rev-vdW-DF2 gives 1T-PtSe₂ a volume per atom of 21.1 Å^3/atom. Experiment gives it a volume of 20.18 Å³/atom (diffraction). DFT-PBE predicts that ordered Cd₀.₅Zn₀.₅S₀.₅Se₀.₅ (P3m1) (at 4 GPa) has a volume per atom of 23.3 Å^3/atom. SevenNet-l3i5 (machine-learned potential) gives NaBiF2Br2 (P4mm) (-1% biaxial strain in the (001) plane) a volume per atom of 19.7 Å^3/atom. DFT-PBE predicts that Al₂GaP₂As (P3m1) has a volume per atom of 21.9 Å^3/atom. DFT-PBE gives VTa₃O₁₀ (Pm) (under uniaxial strain of -3% in the [010] direction) a volume per atom of 13.6 Å^3/atom. r²SCAN+D3(BJ) predicts that BeLiAs (P4/nmm) ((110)-plane biaxial strain: +0.75%) (remark: doubtful: the cell isn't fully relaxed) has a volume per atom of 14.1 Å^3/atom. Experiment gives unstrained BeLiAs (P4/nmm) a volume of 14.57 Å³/atom (diffraction). MACE-MPA-0+D3(BJ) (machine-learned potential) gives ordered W₀.₅Mo₀.₅S₁.₇₅Se₀.₂₅ (Pm) ((001)-plane biaxial strain: -1%) a volume per atom of 17.8 Å^3/atom. PET-OMAD-S (machine-learned potential) gives Nb₂HfN₃ (P3̄m1) a volume per atom of 10.8 Å^3/atom. SevenNet-l3i5 (machine-learned potential) predicts that ordered In₀.₅Al₀.₂₅Ga₀.₂₅N (P3m1) (under uniaxial strain of -0.8% in the [112̄0] direction) has a volume per atom of 13.5 Å^3/atom. DFT-PBE predicts that ordered CuGa₀.₅Al₀.₅Te₂ (I4̄) has a volume per atom of 28.2 Å^3/atom. PET-MAD-S 1.6 (machine-learned potential) predicts that ordered Au₃Sn₀.₅Ge₀.₅ (Pmm2) (remark: doubtful: it relaxed to a cell whose proportions differ from the given one's by over 8%) has a volume per atom of 18.4 Å^3/atom. DFT-PBE gives AlInGe (P6₃/mmc) (remark: doubtful: it relaxed to a cell whose proportions differ from the given one's by over 8%) a volume per atom of 24.0 Å^3/atom.